InTeI, 2D form, +1.5% uniaxial strain along a shortest lattice vector / GGA-PBE / ionisation energy: 6.21 eV
Mg2ZnO3 in No. 164, +3% uniaxial strain along [0001] / rigid-ion Morse (force field) / volume: 9.5 A^3/atom
Nb2VCo6Ni3 in No. 186 / GGA-PBE / calculated gap between occupied and unoccupied bands at the sampled k-points (may overestimate the band gap, reported as 0 below 0.1 eV): 0.00 eV
MoWS2Te2, sheet / GGA-PBEsol (remark: doubtful) / electron affinity χ: 3.28 eV
CuAu-ordered Ga0.5Al0.5N, +2% biaxial strain in the (001) plane / SCAN / strain energy per atom: 7.144 meV/atom / mean in-plane stress σ∥ (positive = tensile): 5.280 GPa
LaVMo2 in No. 10 / GGA-PBEsol / incompressibility: 87 GPa
SrSnO3 in Imma, +0.8% uniaxial strain along [100] / PET-OMat-S (machine-learned potential) / volume: 13.9 A^3/atom; vs lab value: unstrained SrSnO3 (Pnma): volume 13.13 Å³/atom (diffraction)
KZnSb in No. 186 / r²SCAN+rVV10 (remark: doubtful: it includes the strain energy of another functional's geometry) / formation enthalpy: -0.37 eV/atom